Calculated properties

## Co2Pd (P-62m), (10-10) surface, 7.8 Å film
HSEsol results
calculated band gap: 0.00 eV

## Mg4Au5Al (P4/mmm), (110) surface, 9.2 Å film
LDA results
calculated band gap: 0.00 eV

## CoNiPt2 (P4/mmm, No. 123)
PBEsol+DMFT results
calculated band gap: 0.00 eV

## strontium zinc oxide (SrZnO2) (P3_121, No. 152), (10-10) facet, t_film = 6.5 Å
HSE06 results
calculated band gap: 3.35 eV
experimental value: SrZnO2 (Pnma): band gap 3.95 eV (nanostructure, optical absorption edge)

## Au4Ag (C2/m, No. 12)
PBEsol results
calculated band gap: 0.00 eV

## GeSeS (Pc, No. 7)
LDA results
calculated band gap: 1.40 eV

## lithium hexafluoroplumbate (Li2PbF6) (P-31m, No. 162), (11-20) facet, t_film = 10.1 Å
r2SCAN results
calculated band gap: 0.95 eV

## Cs2TaBr3ClI2 (Fmm2)
HSE12s results
remark: doubtful: a missing or small moment may come from starting with too little spin, or none
calculated band gap: 0.00 eV

## Ni3Ge (I4/mmm), (100) surface, 9.0 Å film
WC results
calculated band gap: 0.00 eV

## ScGe3 (001) surface (Cmcm, No. 63), t_film = 9.5 Å
r2SCAN results
calculated band gap: 0.00 eV

## Ta5WMo4 (110) surface (P4/mmm, No. 123), t_film = 4.5 Å
r2SCAN results
calculated band gap: 0.00 eV

## Sc3NiAu2 (10-10) surface (P-3m1, No. 164), t_film = 12.1 Å
HSEsol results
calculated band gap: 0.00 eV

## Ti2Ni2Zn3 (R-3m, No. 166)
r2SCAN results
calculated band gap: 0.00 eV

## Fe2Co2Ni (11-20) surface (R3m, No. 160), t_film = 7.4 Å
HSE06 results
calculated band gap: 0.00 eV

## RhRu6 (C2/m, No. 12)
HSE06 results
calculated band gap: 0.00 eV

## Hf3S5Te (P31m), sheet, 4 layers
mBEEF results
calculated band gap: 1.04 eV